orthorhombic OsTaZr (Imma, #74), (103) surface plane
functional: DFT (r2SCAN)
work function Φ: 3.92 eV

orthorhombic Mo2Cu3O9 (Pnma, #62)
functional: r2SCAN+U
magnetization M: 0.00 μ_B/atom

trigonal Nb6Sr3O11 (P-3m1, #164)
functional: r2SCAN+rVV10
G: 50 GPa
modulus of elasticity: 136 GPa

orthorhombic Ti6ON2 (Pnnm, #58)
functional: DFT-PBEsol
electrical resistivity of a square nanowire 8 nm wide at room temperature: 28.3 uOhm cm

tetragonal Os2MnZr3 (P4/mmm, #123)
functional: DFT (r2SCAN)
bulk modulus: 137 GPa

Mg2VO3 (P-3m1), temperature: 300, mass of: V, mass: 24.3
functional: Boltzmann equation in r2SCAN, with V's mass set to 24.3
remark: without scattering by spins
average lattice thermal conductivity at room temperature (BTE, r2SCAN) with the atomic mass of one element changed: 42.12 W m-1 K-1
largest principal value of the r2SCAN BTE lattice thermal conductivity tensor at room temperature with the mass of one element artificially altered: 43.21 W m-1 K-1
lattice thermal conductivity along the least conductive direction at room temperature (BTE, r2SCAN, one element's atomic mass modified): 41.57 W m-1 K-1
κ_lat anisotropy ratio (max/min) at room temperature from the r2SCAN phonon BTE with mass substitution on a single element: 1.04
orientationally averaged lattice thermal conductivity κ_l at room temperature with monoisotopic elements and mass substitution on one species (Peierls–Boltzmann equation, r2SCAN): 47.49 W m-1 K-1
lattice thermal conductivity along the a axis at room temperature from the Boltzmann transport equation in r2SCAN with the atomic mass of one element changed: 41.57 W m-1 K-1

trigonal TaGeSi (P3_212, #153)
functional: DFT (r2SCAN)
magnetization M: 0.00 μ_B/atom

Y6Pt2C (P21/c)
functional: hybrid DFT (HSE06)
formation energy: -0.78 eV per atom

orthorhombic NiScGe (Pnma, #62)
functional: DFT (r2SCAN)
ρ(300 K): 33.6 uOhm cm

tetragonal NbTaLi6Te8 (P-4m2, #115)
functional: DFT (r2SCAN)
formation energy: -0.81 eV per atom

β-NaFeO2-type ZnGeN2
functional: hybrid DFT (HSE06)
calculated minimum direct energy gap: 3.30 eV
calculated band gap in the presence of spin-orbit coupling: 3.30 eV
expt.: band gap = 3.2 eV, band gap = 3.42 eV (powder)

monoclinic SrCeP2O8 (C2/m, #12)
functional: hybrid DFT (HSE06)
calculated minimum direct energy gap: 3.09 eV
calculated band gap in the presence of spin-orbit coupling: 2.97 eV

MgCd2Te3 (Cmc21)
functional: DFT (r2SCAN)
theoretical density: 5.03 g/cm^3
energy above the convex hull of competing phases: 4 meV atom⁻¹
cohesive energy per atom: 2.51 eV per atom

ScCu4Si2 (P42/mnm)
functional: DFT (r2SCAN)
magnetization M: 0.00 μ_B/atom

CeO (Fm-3m)
functional: DFT (r2SCAN)
G: 78 GPa
modulus of elasticity: 192 GPa

orthorhombic Pd5Sc3 (Cmmm, #65)
functional: DFT (r2SCAN)
bulk modulus: 132 GPa

monoclinic Sc6Te2Se (C2/m, #12)
functional: DFT (r2SCAN)
magnetization M: 0.00 μ_B/atom

triclinic Nb2LiO5 (P-1, #2), no spin
functional: DFT (r2SCAN)
calculated band gap: 0.00 eV

orthorhombic TiSrO3 (Amm2, #38), wavelength: 589
functional: hybrid DFT (HSE06)
refractive index n at 589 nm from the HSE06 band structure: 2.22
birefringence Δn (λ = 589 nm, HSE06 bands): 0.016

Nb15MoO40F (C2)
functional: DFT (r2SCAN)
formation energy: -2.84 eV per atom

cubic Nb4Ba3O12 (Im-3m, #229)
functional: r2SCAN, from the optical spectrum
free-carrier plasma frequency ω_p: 3.59 eV

monoclinic SrCaO4 (C2, #5), (10-1) surface plane
functional: DFT (r2SCAN)
ionization potential: 4.72 eV

TbCoSi3 (I4mm)
functional: phonons alone in r2SCAN, at 300 K
r2SCAN electron mean free path at room temperature: 9.1 nm

tetragonal Ni6SbTe2 (I4mm, #107)
functional: r2SCAN+rVV10
a-axis plasma frequency: 4.38 eV
plasma energy along the b direction: 4.38 eV
ħω_p,c: 1.75 eV
maximum directional plasma frequency ω_p,max: 4.38 eV

orthorhombic Y2Ge5 (Pmmn, #59), (110) surface plane
functional: DFT (r2SCAN)
specific surface energy: 0.88 J/m2

orthorhombic VNbP (Pnma, #62), (112) surface plane
functional: DFT (r2SCAN)
work function Φ: 4.16 eV

cubic GaSc3O6 (Ia-3, #206), temperature: 300
functional: Boltzmann equation in r2SCAN
mean phonon Γ/ω at room temperature (r2SCAN BTE): 2.22 %

β-GaS
functional: r2SCAN+rVV10
r2SCAN phonon thermal conductivity in the a direction at room temperature from Boltzmann transport theory: 40.45 W m-1 K-1
lattice thermal conductivity along the b axis at room temperature (BTE, r2SCAN): 40.45 W m-1 K-1
lattice contribution to the c-axis thermal conductivity at room temperature from Boltzmann transport theory at the r2SCAN level: 3.06 W m-1 K-1
thermal-conductivity-weighted median phonon mean free path at room temperature from r2SCAN BTE calculations: 143.4 nm
isotopically pure average lattice thermal conductivity at room temperature (r2SCAN, BTE): 30.06 W m-1 K-1
Γ_4ph/Γ_total of heat-carrying phonons at room temperature (r2SCAN, BTE): 11.3 %
expt.: thermal conductivity = 10 W/(m K) (single crystal, in the basal plane, 295 K, steady-state heat flow)

orthorhombic HfCuRbSe3 (Cmcm, #63), temperature: 300
functional: Boltzmann equation in r2SCAN
lattice thermal conductivity (κ_xx + κ_yy + κ_zz)/3 at room temperature (r2SCAN, BTE): 1.54 W m-1 K-1
lattice thermal conductivity along the least conductive direction at room temperature (BTE, r2SCAN): 0.53 W m-1 K-1
max-to-min anisotropy ratio of the phonon thermal conductivity at room temperature from r²SCAN BTE calculations: 4.27
mean phonon Γ/ω at room temperature (r2SCAN BTE): 3.90 %
ratio of coherence conductivity κ_c to total lattice thermal conductivity κ_L at room temperature (BTE with the r2SCAN functional): 10.56 %

hexagonal LaTeF (P6_3/mmc, #194)
functional: hybrid DFT (HSE06)
calculated band gap: 1.64 eV

cubic Ta3Sb (Pm-3n, #223)
functional: the bands' velocities (r2SCAN, with PBEsol's spin-orbit correction)
unscreened plasma frequency (r2SCAN, spin-orbit corrected where applicable): 1.86 eV

MgZrBi (P4/nmm)
functional: DFT (r2SCAN)
theoretical density: 7.35 g/cm^3
energy above the convex hull of competing phases: -97 meV atom⁻¹
cohesive energy per atom: 3.67 eV per atom
DOS at E_F: 0.24 per eV per atom